DFT (r2SCAN) predicts that NbN (space group #225) (at 2.5 GPa) has a volume per atom of 10.9 Å3/atom. In experiments on NbN (Fm-3m) at ambient pressure, the volume is 10.47 Å³/atom (diffraction).

DFT (PBEsol) predicts that ordered PbSe₀.₇₅Te₀.₂₅ (space group #12) (+0.75% biaxial strain in the (100) plane) (remark: doubtful: the gap is so narrow that the bands may be inverted) has a me* of 0.11 mₑ.

DFT (r2SCAN) predicts that Ag₂Cu₃ (space group #166) has a unit cell dimension a of 2.744 Å, a length of lattice vector c of 32.25 Å, a D_calc of 9.628 g/cc, an avg. NN distance rNN of 2.581 Å, a smallest first-neighbour distance of silver of 2.716 Å and a maximum distance from Ag to its first-shell neighbors of 2.953 Å.

MACE-MPA-0 (machine-learned potential) gives ordered Sn₀.₅Ge₀.₅O₂ (space group #44) a volume per atom of 11.1 Å3/atom.

CHGNet 0.3.0 (machine-learned potential) gives BaCrSb₂ (space group #139) (at 4 GPa) a volume per atom of 27.5 Å3/atom.

DFT (PBEsol) gives Pb₂BiTaO₆ (space group #38) (-0.75% biaxial strain in the (001) plane) a me* of 0.52 mₑ.

DFT (r2SCAN) gives Y2GaN3 (space group P-3m1) (at 10 GPa) an arithmetic mean of the Voigt and Reuss shear moduli of 90.22 GPa, a polycrystalline Young's modulus (Hill) of 238.3 GPa, a c11 of 360.7 GPa, a c12 of 173.4 GPa and a c13 of 132.5 GPa.

DFT (PBEsol) gives Sc₂RuFeO₆ (space group #146) a net magnetization of 0.40 μB per atom.

DFT (LDA) predicts that Janus SnSSe (space group #156) has a calculated VBM–CBM gap of 0.59 eV. Measurements on SnSSe (alloy, P-3m1) find a band gap of 1.59 eV (nanostructure, diffuse reflectance).

vdW-DF-cx gives ordered PtS₀.₅Se₁.₅ (space group #2) a density of states within about 0.4 eV of the Fermi energy of 0.208 states/eV per atom and a ΔE vs. P21/m order of 2.957 meV atom⁻¹.

PBE+D3 predicts that K₂NaAlF₆ (space group #225) (+2% biaxial strain in the (110) plane) has a calculated minimum direct energy gap of 6.741 eV.

DFT (PBE) gives YBi₂O₄Cl (space group #123) (+2.25% uniaxial strain along [001]) a me* of 0.28 mₑ.

DFT (PBE) predicts that α-Ta₂C (+1% biaxial strain in the (0001) plane) has a density of states within about 0.2 eV of the Fermi energy of 0.246 states/eV per atom, a strain-induced change in total energy of 4.801 meV atom⁻¹ and a mean biaxial stress (tension positive) of 5.469 GPa.

MACE-MPA-0 (machine-learned potential) predicts that IrAl₅ (space group #167) has an enthalpy of formation of -0.31 eV per atom.

PBE+D3(BJ) predicts that MoReSn₂S₈ (space group #156) (-1% biaxial strain in the (0001) plane) has a perpendicular strain ε⊥ along the (0001) normal of 0.340 %.

DFT (r2SCAN) gives AuAg₃In (space group #160) (-1.5% biaxial strain in the (0001) plane) a mean biaxial stress (tension positive) of -1.638 GPa.

vdW-DF-C09 gives 2H-AlP a ΘD (elastic) of 518.2 K. In the lab, AlP (F-43m) shows a Debye temperature of 687 K (300 K).

PBE+U gives Ni₃O₄ (space group #227) a volume per atom of 9.5 Å3/atom.

DFT (PBE) gives Zn₃S₂Te (space group #119) (-1.5% biaxial strain in the (001) plane) a unit cell dimension a of 3.976 Å, a length of lattice vector c of 17.26 Å, a D_calc of 4.721 g/cc, an avg. NN distance rNN of 2.420 Å, a smallest first-neighbour distance of zinc of 2.382 Å and a maximum distance from Zn to its first-shell neighbors of 2.607 Å.

MACE-MPA-0 (machine-learned potential) predicts that MnCoSn₂ (space group #10) has a volume per atom of 18.1 Å3/atom.

DFT (r2SCAN) predicts that Lu₂Si₂O₇ (space group #227) (-0.5% uniaxial strain along [110]) has a volume per atom of 9.8 Å3/atom. As measured, unstrained Lu2Si2O7 (C2/m) has a volume of 12.51 Å³/atom (293 K, diffraction).

DFT (PBEsol) predicts that GdLaPd4 (space group F-43m) (-2% biaxial strain in the (001) plane) has a D_calc of 10.76 g/cc, an avg. NN distance rNN of 2.810 Å, a smallest first-neighbour distance of lanthanum of 3.134 Å, a maximum distance from La to its first-shell neighbors of 3.309 Å and a perpendicular strain ε⊥ along the (001) normal of 2.636 %.

DFT (PBE) predicts that Cd2Zn2Se3Te (space group Pmm2) has a wavenumber of the lowest-lying optical phonon at the Brillouin zone centre (negative if imaginary) of 38.38 cm^-1.

HSE06@PBE gives ordered In₀.₅Ga₁.₅O₃ (space group #8) a calculated VBM–CBM gap of 3.28 eV. In experiments on In0.5Ga1.5O3 (alloy, monoclinic beta-Ga2O3 type (dominant), C2/m), the band gap is 4.55 eV (film).